According to GGA-PBE, zinc-blende GaN (+3% biaxial strain in the (001) plane) has a volume of 12.1 Å3/atom. In experiments on unstrained GaN (P63mc), the volume is 11.52 Å³/atom (diffraction).

According to MACE-MPA-0 (machine-learned potential), Mg3Si2GeP6 (P31m) has a volume of 22.1 Å3/atom.

At the GGA-PBE level, rhombohedral Hg3Mg5S4Se4 (No. 160) (+1.5% biaxial strain in the (0001) plane) shows a volume of 26.8 Å3/atom.

According to PET-OMat-S (machine-learned potential), tetragonal BiCaLi (No. 129) has a volume of 26.9 Å3/atom.

According to GGA-PBE, Ruddlesden-Popper Ba2O4Zr has a volume of 17.4 Å3/atom. In the lab, Ba2O4Zr (I4/mmm) shows a volume of 17.16 Å³/atom (diffraction).

At the PBE+U level, rhombohedral NiO6Sr3Y (No. 167) shows a volume of 14.4 Å3/atom.

According to PET-MAD-S 1.6+D3(BJ) (machine-learned potential), Sb8Te9 (R-3m) (-2% uniaxial strain along [11-20]) has a volume of 32.2 Å3/atom. When unstrained Sb8Te9 (R-3m) is measured, the volume is 31.85 Å³/atom (293 K, diffraction).

According to GFN1-xTB (tight binding), monoclinic IrNi6PtSi8 (No. 6) (remark: doubtful: it relaxed to a cell whose proportions differ from the given one's by over 8%) has a volume of 14.4 Å3/atom.

At the GGA-PBEsol level, tetragonal NbP (No. 109) (+2% uniaxial strain along [001]) shows a volume of 15.7 Å3/atom.

According to AM05, AuHgSn8 (C222) has a volume of 25.9 Å3/atom.

At the GFN1-xTB (tight binding) level, orthorhombic Co3NiSi8 (No. 65) (at 4 GPa) shows a volume of 13.5 Å3/atom.

At the GGA-PBEsol level, rutile TiO2 (P42/mnm) shows a volume of 10.4 Å3/atom. When it is measured, the volume is 10.41 Å³/atom (diffraction).

At the WC level, rhombohedral Co3NiSi4 (No. 146) (-3% biaxial strain in the (0001) plane) shows a volume of 10.4 Å3/atom.

At the EAM (force field) level, trigonal FePdPt (No. 156) (remark: not the ground state) shows a volume of 13.5 Å3/atom.

According to LDA, Ru has a volume of 13.2 Å3/atom. In the lab, Ru (P63/mmc) shows a volume of 13.55 Å³/atom (diffraction).

According to PBE+D3(BJ), TaW3S4Se4 (P3m1) has a volume of 19.0 Å3/atom.

At the rev-vdW-DF2 level, orthorhombic GePbS2 (No. 26) (-1% uniaxial strain along [100]) shows a volume of 23.3 Å3/atom.

At the GGA-PBEsol level, trigonal In3Ni2 (No. 164) (at 8 GPa) shows a volume of 16.3 Å3/atom. As measured, In3Ni2 (P-3m1) at ambient pressure has a volume of 17.65 Å³/atom (diffraction).

According to PET-MAD-S 1.6 (machine-learned potential), hcp Ir (P63/mmc) has a volume of 14.4 Å3/atom. In the lab, Ir (Fm-3m) shows a volume of 14.15 Å³/atom (diffraction).

At the PET-OMat-S (machine-learned potential) level, SnSi3 (P3m1) (at 3 GPa) shows a volume of 22.8 Å3/atom.

At the GGA-PBEsol level, monoclinic GeN4SiSn2 (No. 8) shows a volume of 13.1 Å3/atom.

According to PET-OMat-S (machine-learned potential), orthorhombic CoRhRuTa (No. 47) (+3% uniaxial strain along [010]) has a volume of 14.0 Å3/atom.

According to rev-vdW-DF2, SnZnSe2 (P-6m2) has a volume of 31.1 Å3/atom.

At the PET-OMat-S+D3(BJ) (machine-learned potential) level, TiCl4 (C2/c) shows a volume of 24.7 Å3/atom. In experiments on TiCl4 (P21/c), the volume is 29.62 Å³/atom (150 K, diffraction).

According to SevenNet-l3i5 (machine-learned potential), monoclinic HfMoN4V2 (No. 10) (-0.8% biaxial strain in the (001) plane) has a volume of 9.9 Å3/atom.

According to LDA, tetragonal C2MoSi (No. 115) (+2% biaxial strain in the (001) plane) has a volume of 11.8 Å3/atom.

At the LDA level, Rb2KVF6 (Fm-3m) shows a volume of 16.1 Å3/atom. In experiments on it, the volume is 17.36 Å³/atom (diffraction).

According to MS2, hexagonal Nb4OSb2 (No. 187) has a volume of 18.4 Å3/atom.

According to GGA-PBE, AsIn (+2.25% biaxial strain in the (110) plane) has a volume of 30.3 Å3/atom. Experiment gives unstrained AsIn (F-43m) a volume of 27.79 Å³/atom (diffraction).

At the GGA-PBE level, orthorhombic AlCl4Cu (No. 65) shows a volume of 23.2 Å3/atom. Experimentally, AlCl4Cu (Pna21) has a volume of 25.06 Å³/atom (293 K, diffraction).

According to vdW-DF, hexagonal CoRh (No. 187) (-2.4% biaxial strain in the (10-10) plane) has a volume of 13.1 Å3/atom.

According to PET-OMAD-S (machine-learned potential), BaCuRuAs2 (I-4m2) (+1% biaxial strain in the (001) plane) has a volume of 20.7 Å3/atom.